GGA-PBE run on Al5PAs3Sb (R3m, no. 160) (remark: doubtful) finished: average high-frequency dielectric constant = 9.966, directionally averaged long-wavelength refractive index = 3.157
GGA-PBE run on GaAl2PAs2 (I-4m2, no. 119) finished: average high-frequency dielectric constant = 10.21, directionally averaged long-wavelength refractive index = 3.195
GGA-PBE run on TaAsO5 (P4/nmm, no. 129) finished: average high-frequency dielectric constant = 4.388
GGA-PBE run on Pb2ZrTiO6 (I4mm, no. 107) finished: average high-frequency dielectric constant = 6.408, directionally averaged long-wavelength refractive index = 2.531, optical anisotropy Δn (ne − no) = -0.071 [experiment: PbZr0.5Ti0.5O3 (alloy, P4mm): refractive index 2.54 (film, ellipsometry at 633 nm); PbZr0.5Ti0.5O3 (perovskite, P4mm): electronic permittivity 5.64 (film, spectroscopic ellipsometry)]
GGA-PBE run on In4ScAlN6 (Cm) (remark: doubtful) finished: average high-frequency dielectric constant = 7.378, directionally averaged long-wavelength refractive index = 2.716
GGA-PBEsol run on Na3S2O (P3) finished: average high-frequency dielectric constant = 3.719, directionally averaged long-wavelength refractive index = 1.928
GGA-PBE run on ZnSe (remark: doubtful) finished: average high-frequency dielectric constant = 7.407, directionally averaged long-wavelength refractive index = 2.722 [experiment: electronic permittivity 5.7, refractive index 2.6 (cubic, single crystal, at 633 nm)]
GGA-PBE run on Na5Li3O4 (P-43m, no. 215) finished: average high-frequency dielectric constant = 3.086, directionally averaged long-wavelength refractive index = 1.757, optical anisotropy Δn (ne − no) = 0.000